| Compound | Space group | System | Theory | Volume [Å³/atom] | observed |
|---|---|---|---|---|---|
| ordered In0.25Ga0.75N | R3m | - | r²SCAN-L | 12.5 | - |
| Pu2O2Te | P-3m1 | - | MACE-MPA-0 (machine-learned potential) | 20.0 | - |
| YGa4 | P2_1/m | - | PET-OMat-S (machine-learned potential) | 20.2 | - |
| Zn2PN3 | Cmce | - | optPBE-vdW | 10.5 | - |
| CdAg5Zn2 | I4/mmm | - | DFT-r2SCAN | 16.9 | - |
| Ti4AuAsC2 | P-6m2 | - | MACE-MPA-0 (machine-learned potential) | 13.6 | - |
| Ca4PdCuZn2 | P-6m2 | - | rVV10 | 28.0 | - |
| C14 TiCr2 | P6_3/mmc | at 6 GPa | DFT-PBEsol | 12.6 | TiCr2 (P63/mmc) at ambient pressure: volume = 14.05 Å³/atom (diffraction) |
| lutetium sulfide (Lu2S3) | Fddd | - | MACE-MPA-0 (machine-learned potential) | 24.1 | - |
| MgAu2Ga | Fm-3m | - | DFT-HSE06 | 17.1 | MgAu2Ga (P63/mmc): volume = 17.91 Å³/atom (297 K, diffraction) |
| cubic triuranium silicide | - | - | DFT-HSE06 | 18.8 | volume = 20.52 Å³/atom (diffraction) |
| ordered Al0.5Ga0.5S | Cm | - | HSE06+D3 | 22.1 | - |
| SrGe2Sb2 | R-3m | - | rev-vdW-DF2 | 28.5 | - |
| Ag13In3 | Amm2 | +1% uniaxial strain along [100] | MACE-MPA-0 (machine-learned potential) | 18.8 | - |
| uranium borocarbide (UBC) | Cmcm | +2.4% biaxial strain in the (001) plane | TM | 11.8 | - |
| Hf2TiS2Se4 | P3m1 | - | r²SCAN+D3(BJ) | 23.2 | - |